First-principles data

TASK predicts that ordered SnS0.5Se0.25Te0.25 (No. 25) (remark: doubtful) has a hole effective mass (harmonic mean over directions) of 0.169 m₀.

GGA-PBEsol gives CuInO2 (No. 187) (remark: doubtful) a magnetic moment of 0.06 μB/atom.

PET-MAD-S 1.6 (machine-learned potential) predicts that InMo3 (No. 225) has a lowest zone-center optical phonon frequency (negative if imaginary) of 131.9 cm^-1.

r²SCAN gives YLuAl2O6 (No. 121) (lattice parameters set to LaLuAl2O6 values) an electron effective mass of 0.71 m₀.

HSE06@PBE gives ordered Mg0.5Zn0.5Ga0.5Al1.5O4 (No. 160) (+1.6% biaxial strain in (0001), no Poisson relaxation) a calculated minimum direct band gap of 5.543 eV.

GGA-PBEsol predicts that tetragonal perovskite PbVO3 (-0.8% (110) biaxial strain) has an average volume per atom of 13.1 Å3/atom. Experimentally, unstrained PbVO3 (P4mm) has a volume of 13.53 Å³/atom (300 K, diffraction).

PET-OMat-S (machine-learned potential) gives ordered Pb2Sn0.25Si0.25Ge0.5 (No. 139) a stiffness matrix element C44 of 2.32 GPa.

r²SCAN+rVV10 gives Nb2GaC MAX phase a calculated band gap Eg of 0.00 eV.

GGA-PBEsol gives VGe2Bi (No. 160) a density of states within about 0.2 eV of the Fermi energy of 0.593 states/eV per atom, an average Fermi velocity of 3.196 10⁵ m/s, a spin polarization around the Fermi energy of -9.66 % and a highest spin moment of any atom of 1.709 μ_B.

GGA-PBE gives ordered Ta0.5Nb0.5N (No. 187) (+2% strain along [0001], no Poisson relaxation) a density of states within about 0.2 eV of the Fermi energy of 0.054 states/eV per atom, a strain-induced change in total energy of 9.926 meV atom⁻¹ and a stress along the uniaxial loading direction (positive for tension) of 14.93 GPa.

GGA-PBEsol predicts that ScAg4 (I4/m) has a D_calc of 9.212 g cm⁻³, a mean nearest-neighbour (NN) spacing of 2.881 Å, a lattice parameter a of 6.523 Å, a c of 4.037 Å and a ⟨d⟩ from the Ag site to its 12 NNs of 2.896 Å. In the lab, ScAg4 (I4/m) shows a = 6.574, c = 4.069 Å (MoNi4 type (D1a), powder).

PBE+D3 predicts that ordered AlAs0.5Sb0.5 (No. 25) (remark: doubtful: it includes the strain energy of another functional's geometry) has a formation energy of -0.28 eV/atom.

GLLB-SC predicts that PbZnS2 (R3m) has a hole effective mass (harmonic mean over directions) of 0.714 m₀.

PBE+D3(BJ) gives SnPtS2Se2 (No. 6) (at p = 2 GPa) a first-shell S bond distance (max.) of 2.601 Å and a volume strain εV of -4.687 %.

GGA-PBE gives Mg5ZnO6 (P31m) a hole effective mass (harmonic mean over directions) of 1.113 m₀.

GGA-PBE predicts that LaNiHgSi (No. 65) (+2% biaxial strain in (001), no Poisson relaxation) has a mean nearest-neighbour (NN) spacing of 2.629 Å, a minimum distance from Si to its nearest neighbors of 2.259 Å and a first-shell Si bond distance (max.) of 2.542 Å.

r²SCAN predicts that PtAg4 (No. 71) (remark: doubtful: it includes the strain energy of another functional's geometry) has a formation energy of -0.01 eV/atom.

rigid-ion Morse (force field) gives ordered Mg0.5Zn0.5O (No. 31) (-3% strain along [010], no Poisson relaxation) a strain-induced change in total energy of 6.469 meV atom⁻¹ and a stress along the uniaxial loading direction (positive for tension) of -5.895 GPa.

GGA-PBEsol predicts that Mo has an average volume per atom of 15.4 Å3/atom. Experiment gives Mo (Im-3m) a volume of 15.59 Å³/atom (diffraction).

TPSS gives WCrO6 (No. 6) a calculated minimum direct band gap of 2.465 eV.

GGA-PBE gives Sc2AlAs3 (No. 187) a formation energy of -0.89 eV/atom.

CHGNet 0.3.0 (machine-learned potential) predicts that InGaO3 (R32) has an average volume per atom of 11.6 Å3/atom. In the lab, InGaO3 (P63/mmc) shows a volume of 11.42 Å³/atom (diffraction).

LDA predicts that ordered AlTe0.25Se0.5S0.25 (No. 160) has a lowest zone-center optical phonon frequency (negative if imaginary) of 22.09 cm^-1.

GGA-PBE predicts that ordered Sn0.5Ge0.25Si0.25O2 (No. 44) (-1.2% (001) biaxial strain) has an average volume per atom of 10.6 Å3/atom.

GGA-PBE predicts that TaMo (No. 65) (applied [100]–[010] shear of +1.2%) has a lowest zone-center optical phonon frequency (negative if imaginary) of 166.8 cm^-1.

LDA gives a 2D slab of Zr2WTiSe8 a work function Φ of 5.32 eV.

r²SCAN predicts that alpha-CaF2 (-0.5% (111) biaxial strain) has an electron effective mass of 0.56 m₀.

GGA-PBE predicts that LuCoSn4 (No. 65) has a highest spin moment of any atom of 0.000 μ_B.

PBE+U gives SrNi3V4O12 (No. 2) a magnetic moment of 0.10 μB/atom.

GGA-PBEsol predicts that rock-salt GeSe has a D_calc of 5.850 g cm⁻³, a mean nearest-neighbour (NN) spacing of 2.781 Å, a lattice parameter a of 5.563 Å and a ⟨d⟩ from the Ge site to its 6 NNs of 2.781 Å. As measured, GeSe (Fm-3m) has a = 5.73 Å (high-temperature cubic B1). As measured, GeSe (orthorhombic, Pnma) has a density of 5.6 g/cm³ (298 K).

GGA-PBE predicts that NbW2Mo2 (No. 69) (under uniaxial strain of -1% in the [100] direction) has a density of states within about 0.2 eV of the Fermi energy of 0.488 states/eV per atom, a strain-induced change in total energy of 2.022 meV atom⁻¹ and a stress along the uniaxial loading direction (positive for tension) of -3.677 GPa.

LDA gives AlSb (No. 166) (at p = 8 GPa) a lowest zone-center optical phonon frequency (negative if imaginary) of 77.97 cm^-1.